At the PBEsol level, AgCuMn2Sb2 (P-4m2) (+0.75% biaxial strain in the (001) plane) shows a volume of 18 A^3/atom. According to PBEsol, rhombohedral Ga$_2$InScO$_6$ (R3) (biaxially strained by +0.8% in the (0001) plane) has a strain energy per atom of 1.506 meV per atom and an average in-plane stress (tensile positive) of 3.041 GPa. At the r2SCAN level, tetragonal ordered PbCd$_{1.5}$Zn$_{0.5}$Se$_3$ (P4/mmm) (under an applied pressure of 0.5 GPa) shows a near-Fermi-level density of states (DOS, window half-width ≈ 0.4 eV) of 0.121 states/eV per atom. According to PBEsol, cubic HgTa$_3$ (Pm-3m) (remark: doubtful: the cell is unstable against strain in DFT) has a C$_{11}$ of 159.4 GPa, a C$_{12}$ of 215.0 GPa and a C$_{44}$ of 74.40 GPa. According to MACE-MPA-0 (machine-learned potential), trigonal ordered Mg$_{0.5}$Zn$_{0.5}$O (P3m1) (+1.6% strain along [0001], no Poisson relaxation) has a strain energy per atom of 1.704 meV per atom and a longitudinal stress in uniaxial tension (+) or compression (−) of 2.779 GPa. At the PBEsol level, monoclinic InSc$_4$YN$_6$ (Cm) (-3% uniaxial deformation along [010]) shows a computed direct band gap of 0.403 eV. Measurements on AlN (P63mc) find a volume of 10.43 Å³/atom (diffraction). At the r2SCAN+rVV10 level, hexagonal aluminium nitride (AlN) (P6$_3$/mmc) shows a volume of 15 A^3/atom. According to PW91, Zn3O2Te (Imm2) has a near-Fermi-level density of states (DOS, window half-width ≈ 0.2 eV) of 0.105 states/eV per atom. According to LDA, VWO5 (I4mm) (remark: doubtful: it includes the strain energy of another functional's geometry) has an enthalpy of formation of -2.4 eV atom⁻¹. At the PBE level, cubic Zn$_3$V (Pm-3m) (biaxially strained by -1.5% in the (001) plane) shows a theoretical density of 7.455 g cm⁻³, a mean nearest-neighbour (NN) spacing of 2.664 Å, a shortest V–neighbor distance in the first coordination shell of 2.664 Å, a maximum distance from V to its first-shell neighbors of 2.703 Å and an ε$_{zz}$ (z normal to the (001) plane) of 1.426 %. At the MACE-MPA-0 (machine-learned potential) level, rhombohedral TlScSeTe (R3m) shows an enthalpy of formation of -1.1 eV atom⁻¹. According to RPBE, monoclinic ordered Sn$_{0.5}$Ge$_{0.5}$O (Cm) has a computed direct band gap of 1.871 eV. At the PBE level, InPGe (P63/mmc) (on the lattice of InBGe) shows a near-Fermi-level density of states (DOS, window half-width ≈ 0.2 eV) of 0.444 states/eV per atom. According to PBEsol, orthorhombic HgCdPBr (Pmm2) (under an applied pressure of 2 GPa) (remark: doubtful) has a direction-averaged hole mass m$_h$ (harmonic mean) of 0.438 m_e. At the PBEsol level, RuCuTi2 (P4/mmm) shows a bulk modulus K of 181 GPa. When GaAl3N4 (alloy, P63mc) is measured, the band gap is 5.2 eV (film, doped, 295 K, photoluminescence). At the PBE level, GaAl3N4 (P-43m) shows a computed energy band gap of 3.2 eV. According to PBE, monoclinic ordered CoNiSi$_{0.75}$Ge$_{0.25}$ (Pm) (+1% uniaxial deformation along [010]) has a volume of 11 A^3/atom. According to GW (G0W0 from PBE), orthorhombic ordered Ge$_{0.125}$Si$_{0.875}$ (Pmm2) has a computed direct band gap of 1.168 eV. According to PBEsol, YInN2 (P21/m) has a volume of 13 A^3/atom. At the LDA level, WMo3Te8 (Pmm2) (remark: doubtful) shows a conduction-band effective mass of 0.44 m_e. At the rev-vdW-DF2 level, tetragonal FeCuOTe (P4/nmm) shows a volume of 18 A^3/atom. According to LDA, trigonal WVSSe$_3$ (P3m1) has a total magnetic moment per atom of 0.0 μB per atom. According to PBE, rhombohedral Al$_2$Cs$_2$SO$_3$ (R-3m) has an enthalpy of formation of -2.2 eV atom⁻¹. According to LAK, orthorhombic MoTa (Cmmm) has a near-Fermi-level density of states (DOS, window half-width ≈ 0.2 eV) of 0.756 states/eV per atom and an average v$_F$ of 6.165 10⁵ m/s.